BaNi3 (R-3m), (11-20) surface, 4.1 Å film; r2SCAN; surface formation energy 1.25 J/m^2
Ba3Mg4La (P4/mmm), Y substitutional on La (Y_La), 1 in every 4 substituted; SevenNet-l3i5 (machine-learned potential); energy of substitution -0.03 eV
cinnabar-type mercury telluride, Co substitutional on Hg (Co_Hg), 1 in every 12 substituted; HSE06; calculated largest energy gap near the Fermi level 1.267 eV; calculated HOMO-LUMO gap 1.267 eV; total spin magnetic moment of the cell 3 μ_B; maximum local spin moment 2.601 μ_B; vs observed: undoped HgTe (F-43m): band gap = 0 eV (a semimetal, at an unstated temperature)
ordered CdSe0.25Te0.75 (Amm2); EV93; mh* (harmonic average over directions) 0.263 m0
YRhPt (Imma); HSE06; density of states within about 0.4 eV of the Fermi energy 0.606 states/eV per atom
LaNbMnGe2 (I-4m2); r2SCAN; net spin moment 0.50 μB/atom
Mn2NiAl3 (P4/mmm), (110) surface, 7.8 Å film; LDA; net spin moment 0.90 μB/atom
Mn5BeTe6 (Cm); LDA (remark: not the ground state); maximum local spin moment 4.250 μ_B
ordered Ta0.5Nb0.5W7 (Cmmm), neutral Ta-on-W antisite defect (Ta_W) (site 4 of 6), 32-atom supercell; optB88-vdW; density of states within about 0.4 eV of the Fermi energy 0.421 states/eV per atom
Ba2SrAg6 (P-31m), neutral Ba vacancy (V_Ba), 27-atom supercell; r2SCAN; average outward displacement of the defect's nearest neighbors -0.077 Å; largest displacement of a host atom 0.135 Å
gallium tantalate (I41md); r2SCAN; formation energy per atom -2.65 eV per atom
(101) Y2Sc4Sn3O2 surface (I4/mmm), d_slab = 12.8 Å; r2SCAN; density of states within about 0.2 eV of the Fermi energy 0.570 states/eV per atom
Zr6Mn7 (R-3m); MACE-MPA-0 (machine-learned potential); formation energy per atom -0.10 eV per atom
YRh3P (I4mm), neutral P interstitial, 25-atom cell, from the pure elements; r²SCAN+rVV10+SOC (remark: doubtful: it includes the strain energy of another functional's geometry); ΔEf 0.23 eV
FeCo4Ni8 (C2/m); CHGNet 0.3.0 (machine-learned potential); mean atomic volume 10.8 Å³ per atom
LaBiO3 (P21/c), neutral La vacancy (V_La), 40-atom supercell, referenced to the pure elements; PBEsol; ΔEf 8.66 eV
Ba2Ga3Si (P-6m2); SevenNet-l3i5 (machine-learned potential); formation energy per atom -0.48 eV per atom
(10-10) Fr2HCl surface (R-3m), d_slab = 8.2 Å; PBEsol; EA 1.21 eV
ZrTiTa3Si4 (P21); rMS-RPBEl; calculated energy gap 0.00 eV
(010) HfZrCoSi2 surface (C2/m), d_slab = 7.7 Å; HSE06; work function Φ 4.29 eV
Ni2Ge (P-62m), neutral Ge vacancy (site 1 of 2), 27-atom cell; HSE12s; density of states within about 0.4 eV of the Fermi energy 0.390 states/eV per atom
Zr4Ni4LiAg (P4/m); LDA; density of states within about 0.4 eV of the Fermi energy 0.758 states/eV per atom
Ti2AgAl3 (P3m1), neutral Al-on-Ag antisite defect (Al_Ag), 24-atom supercell, referenced to the pure elements; HSE06 (remark: doubtful: it includes the strain energy of another functional's geometry); ΔEf 0.28 eV
(101) Rh3Si surface (I4/mcm), d_slab = 8.6 Å; HSE06; density of states within about 0.2 eV of the Fermi energy 0.530 states/eV per atom